Computed values

Calculations on monoclinic Nb3W4 (space group Cm) with PET-OMat-S (machine-learned potential) yield a lowest optical-branch frequency at the BZ center (negative for an imaginary mode) of 88.36 cm⁻¹.
Calculations on cubic AuCdSb (space group F-43m) ([001] axis strained uniaxially by +2.4%) with r2SCAN+D3(BJ) yield an electronic density of states near the Fermi level (within about 0.2 eV) of 0.268 states/eV per atom and an average band velocity magnitude at EF of 8.891 10⁵ m/s.
Calculations on trigonal CoCuPd (space group P-3m1) with EAM (force field) (remark: without LO-TO splitting) yield a highest optical phonon frequency at Γ of 274 cm⁻¹.
With LDA, we obtain for hexagonal MoNbSe2Te2 (space group P-6m2) (at 4.5 GPa) (remark: doubtful: the average over energy may be far from the value at the Fermi level itself, and can even change the other way) an electronic density of states near the Fermi level (within about 0.2 eV) of 0.790 states/eV per atom.
With MACE-MPA-0 (machine-learned potential), we obtain for Sc5Sn3 (space group P63/mcm) a formation enthalpy of -0.69 eV/atom.
Calculations on cubic CdPt7 (space group Fm-3m) (same cell size and shape as GaPt7) with WC (remark: doubtful) yield an electronic density of states near the Fermi level (within about 0.2 eV) of 1.034 states/eV per atom.
With MACE-MPA-0 (machine-learned potential), we obtain for hexagonal Au3PtTh2 (space group P-6m2) an elastic constant C44 of 12.13 GPa and a VRH Poisson's ratio of 0.456.
With GFN1-xTB (tight binding), we obtain for orthorhombic ordered Sn0.25Si0.75C (space group Amm2) (remark: without LO-TO splitting) a highest optical phonon frequency at Γ of 812 cm⁻¹.
With PBE, we obtain for trigonal Al2LuO6Y (space group P-3m1) (ε_biax = +2% in the (0001) plane, all other strains zero) an energy difference ΔE with respect to the unstrained lattice of 10.12 meV per atom and a mean in-plane stress (negative in compression) of 6.870 GPa.
Calculations on monoclinic Ge3O8Pb5 (space group Cm) (ε_biax = -2% in the (010) plane) with PBE yield a calculated lowest direct band-gap energy E_dir of 0.715 eV.
With PBEsol, we obtain for orthorhombic Hf2IrNbO8 (space group Cmm2) (remark: doubtful: it includes the strain energy of another functional's geometry) a formation enthalpy of -2.62 eV/atom.
With PBE, we obtain for orthorhombic TiW (space group Cmmm) (remark: without LO-TO splitting) a highest optical phonon frequency at Γ of 231 cm⁻¹.
With r²SCAN, we obtain for tetragonal Al2BiLaO6 (space group I-42m) (ε_biax = +3.6% in the (001) plane) an out-of-plane strain ε⊥ for the (001) orientation of -2.733 %.
Experiment gives SrTiO3 (Pm-3m) a volume of 11.91 Å³/atom (diffraction). Calculations on SrTiO3 (space group R3m) with LAK (remark: doubtful) yield a cell volume per atom of 12.3 Å^3/atom.
With MACE-MPA-0 (machine-learned potential), we obtain for rhombohedral Al2GaO6Sc (space group R3) (ε_biax = +0.8% in the (11-20) plane) a cell volume per atom of 9.9 Å^3/atom.
With PBEsol, we obtain for cubic Rb4Se4Ti (space group P-43m) (remark: without LO-TO splitting) a highest optical phonon frequency at Γ of 330 cm⁻¹.